Calculated properties

- PdAl2 in Fm-3m, +3.6% biaxial strain in the (001) plane, other dimensions held: r2SCAN lowest optical phonon frequency at Γ (imaginary shown as negative) 205.3 cm⁻¹
- monoclinic CoAlSi in P21/m, no. 11: MACE-MPA-0 (machine-learned potential) B0 159 GPa
- rhombohedral W2TiSi2C5 in R3m, no. 160, uniaxially strained by +3% along [0001]: PET-MAD-S 1.6 (machine-learned potential) lowest optical phonon frequency at Γ (imaginary shown as negative) 57.65 cm⁻¹
- hexagonal YAgO2 in P63/mmc, no. 194: r2SCAN lowest optical phonon frequency at Γ (imaginary shown as negative) 28.91 cm⁻¹, mean clamped-ion dielectric constant 4.600, n∞ (orientational average) 2.145, optical birefringence (extraordinary minus ordinary) -0.058
- TiSn3S6Te2 in P3m1: r²SCAN+SOC theoretical band gap 0.00 eV
- monoclinic Cu2ZnSnSeTe3 in Cm, no. 8: r2SCAN density of states N(E) averaged over approximately EF ± 0.2 eV 0.054 states/eV per atom
- cubic K3SeH in Pm-3m, no. 221: WC theoretical band gap 3.02 eV
- Ir4Mg4AlB in C2/m: r2SCAN density of states N(E) averaged over approximately EF ± 0.2 eV 0.320 states/eV per atom
- IrInS in Pmn21: MACE-MPA-0 (machine-learned potential) (remark: doubtful: it relaxed to a cell whose proportions differ from the given one's by over 8%) ΔHf -0.23 eV atom⁻¹
- tetragonal ordered In0.5Al0.5S in I4/mcm, no. 140: r2SCAN volume per atom 22.8 Å³/atom
- ZrAu4Zn3 in P4/mmm: PBEsol ΔHf -0.32 eV atom⁻¹
- rhombohedral AuGeP in R3m, no. 160: PBEsol lowest optical phonon frequency at Γ (imaginary shown as negative) 80.30 cm⁻¹
- orthorhombic PtGeSe in Pca21, no. 29: r2SCAN (remark: without LO-TO splitting) maximum zone-center phonon frequency (no LO-TO splitting) 260 cm⁻¹
- InGa2BAs4 in R3m, -1.6% biaxial strain in the (0001) plane: GFN1-xTB (tight binding) E_strain 4.179 meV atom⁻¹, half-trace of the in-plane stress tensor (compression negative) -2.040 GPa
- orthorhombic IrGe in Pnma, no. 62: PBEsol ΔHf -0.34 eV atom⁻¹; vs experiment: formation enthalpy = -66.2 kJ/mol, or -0.343 eV per atom (by direct synthesis calorimetry)
- ZrNbAl4 in F-43m: PET-OMat-S (machine-learned potential) lowest optical phonon frequency at Γ (imaginary shown as negative) 137.1 cm⁻¹
- GaB2AlN3As in Pm: HSE06 (remark: doubtful: the cell and its end members may not have kept one structure) E_mix (ref. Ga3AlN3As and B3AlN3As, both Pm) 103.9 meV atom⁻¹
- triclinic CuAgGa2S2Se2 in P1, no. 1: AM05 (remark: doubtful: it includes the strain energy of another functional's geometry) ΔHf -0.45 eV atom⁻¹
- beta-platinum dioxide, uniaxially strained by -4.5% along [001]: PET-OMAD-S+D3(BJ) (machine-learned potential) (remark: without LO-TO splitting) maximum zone-center phonon frequency (no LO-TO splitting) 708 cm⁻¹; vs experiment: unstrained PtO2 (α, P-3m1): highest zone-centre phonon = 560 cm⁻¹ (Eg, highest of Raman-active modes only, Raman scattering)
- orthorhombic PbZn3Te2Se2 in Cmm2, no. 35: PET-OMat-S (machine-learned potential) GH 14.73 GPa, Young's modulus (Voigt–Reuss–Hill average) 38.56 GPa, ω_max(Γ) of the simulation cell 193.5 cm⁻¹, polycrystalline Poisson's ratio ν (Hill average) 0.309, longitudinal acoustic velocity (polycrystalline average) 3.033 km/s, polycrystalline transverse sound velocity 1.594 km/s
- rhombohedral RbK4CuSb2 in R-3m, no. 166: DD-PBE0 theoretical band gap 1.60 eV
- monoclinic AlBiO3 in C2/m, no. 12, biaxially strained by +1% in the (001) plane: PBEsol E_strain 1.264 meV atom⁻¹, half-trace of the in-plane stress tensor (compression negative) 1.686 GPa
- monoclinic Hf3TaSe6Te2 in P2/m, no. 10: HSE06 theoretical band gap 0.00 eV
- wurtzite aluminum nitride in P63mc, no. 186: PBEsol on HSE06 bands + spin-orbit coupling orientation-averaged electron mobility at room temperature 855.7 cm2/V·s, μe in the basal plane at room temperature 989.9 cm2/V·s, electron mobility along the c axis at room temperature 587.4 cm2/V·s, p-type carrier mobility at room temperature (orientational average) 72.48 cm2/V·s, 300 K ab-plane hole mobility μh 27.58 cm2/V·s, out-of-plane (c-axis) hole mobility at room temperature 162.3 cm2/V·s; vs experiment: electron mobility = 426 cm²/(V s), hole mobility = 14 cm²/(V s) (298 K), hole mobility = 14 cm²/(V s) (wurtzite, highest value)
- SrZn2As2 in P-3m1, on the lattice of SrZn2P2: PBEsol ⟨dNN⟩ 2.561 Å, avg. NN distance at the As site (4 neighbors) 2.474 Å
- trigonal La3GeS2 in P-3m1, no. 164: PET-OMAD-S (machine-learned potential) B0 71 GPa
- trigonal Ta2Nb2CN in P3m1, no. 156, biaxially strained by -2% in the (11-20) plane: PBEsol volume per atom 13.2 Å³/atom
- tetragonal MgRh2CuB in P4/mmm, no. 123: SCAN (remark: doubtful) density of states N(E) averaged over approximately EF ± 0.2 eV 0.105 states/eV per atom
- trigonal Fe2Ga2S5 in P-3m1, no. 164: LDA (remark: not the ground state; doubtful) density of states N(E) averaged over approximately EF ± 0.2 eV 0.947 states/eV per atom
- zinc silicate phase II: PET-OMat-S (machine-learned potential) volume per atom 11.8 Å³/atom; vs experiment: Zn2SiO4 (R-3): volume = 12.46 Å³/atom (diffraction)
- cubic Y2CuAu in Fm-3m, no. 225: HSE06 (remark: without LO-TO splitting) maximum zone-center phonon frequency (no LO-TO splitting) 165 cm⁻¹
- orthorhombic BeZnSe2 in Pmc21, no. 26: r2SCAN lowest optical phonon frequency at Γ (imaginary shown as negative) 63.98 cm⁻¹